Computed values

According to DFT-LDA, a (11-20) slab of rhombohedral GeSe (space group #160) (9.8 Å thin film) has an ionization potential of 4.97 eV. Experiment gives GeSe (orthorhombic layered, Pnma) an ionisation energy of 5.48 eV (XPS).